Calculated properties

Crystal	Symmetry	Functional	Remark	Result	lab value
Cu2Pd2Er5	I4/mmm, #139	r2SCAN meta-GGA	4f moments left out	net moment 0.00 μB/atom	-
Fe2ScSi2	I4/mmm, #139	r2SCAN meta-GGA	-	volume 14.4 Å³/atom	Fe2ScSi2 (Pbcm): volume = 13.44 Å³/atom (diffraction)